| Crystal | Space group | Case | Theory | Remark | Result | experiment |
|---|---|---|---|---|---|---|
| CdI2-type silicon disulfide | - | +0.75% uniaxial strain along [11-20] | r2SCAN+rVV10 | - | volume per atom 18 Å³ per atom | unstrained SiS2 (I-42d): volume 21.34 Å³/atom (diffraction) |
| NaInSnF$_6$ | P312, trigonal | - | QSGW | - | calculated E$_g$^dir 7.333 eV | - |
| TaPd$_2$P$_2$ | P$\bar{3}$m1, trigonal | - | DFT (PBEsol) | - | volume per atom 15 Å³ per atom | - |
| Pb$_3$ZnSTe$_2$Se | Pm, monoclinic | - | DFT (PBEsol) | - | electron effective mass 0.20 m₀ | - |
| V$_6$PtSi | Pm$\bar{3}$, cubic | - | DFT (PBEsol) | without LO-TO splitting | highest-frequency Γ mode without LO–TO splitting 332 cm^-1 | - |
| Zn5S4Se | Imm2 | - | PET-OMat-S (machine-learned potential) | - | lowest optical phonon frequency at Γ (imaginary shown as negative) 61.26 cm^-1; mean phonon thermal conductivity κ$_{ph}$ at a temperature of 300 K 16.41 W m⁻¹ K⁻¹; average κ$_L$ at 300 K (isotopically pure) 17.27 W m⁻¹ K⁻¹ | - |
| Hg$_3$MgSe$_2$Te$_2$ | R3m, rhombohedral | - | PET-MAD-S 1.6 (machine-learned potential) | - | lowest optical phonon frequency at Γ (imaginary shown as negative) 17.04 cm^-1 | - |
| ZrNiAl | P6$_3$/mmc, hexagonal | - | DFT (PBEsol) | without LO-TO splitting | highest-frequency Γ mode without LO–TO splitting 359 cm^-1 | - |